First-principles data

* rhombohedral GeBi2Te4 (No. 166), uniaxially strained by -1.5% along [1-100]: r²SCAN+rVV10 (remark: without LO-TO splitting) maximum zone-center phonon frequency (no LO-TO splitting) 155 cm^-1 [experiment: unstrained GeBi2Te4 (R-3m): highest zone-centre phonon 159.8 cm⁻¹ (single crystal, 4 K, Raman scattering)]
* cubic HfAg3NaS4 (No. 215), strained +2.25% in shear between [001] and [110]: r²SCAN strain energy 0.355 meV per atom, shear stress component 0.200 GPa